Computed values

According to DFT (PBEsol), CoAgTe4 (P2/m, no. 10) (at 1.5 GPa) has a volume of 23.3 Å³/atom.

According to r2SCAN+D3(BJ), WMo2S4Te2 (Cm, no. 8) (+1% [010] uniaxial strain) has a volume of 20.6 Å³/atom.

According to DFT (PBEsol), Mo2RhIr (Pmmm, no. 47) has a volume of 14.4 Å³/atom.

At the DFT (PBEsol) level, rock-salt SnTe (Fm-3m) shows a volume of 31.0 Å³/atom. Measurements on it find a volume of 31.45 Å³/atom (diffraction).

According to SCAN, Li3Tl (Fm-3m, no. 225) (at 3 GPa) has a volume of 16.2 Å³/atom. Experiment gives Li3Tl (Fm-3m) at ambient pressure a volume of 18.55 Å³/atom (diffraction).

According to DFT (PBEsol), TiV3C2N2 (I4/mmm, no. 139) has a volume of 8.8 Å³/atom.

According to hybrid DFT (HSE06), CdHfN2 (I41/amd, no. 141) has a volume of 12.7 Å³/atom.

According to r2SCAN+rVV10, Zr4RhCu (Cmmm) has a volume of 19.1 Å³/atom.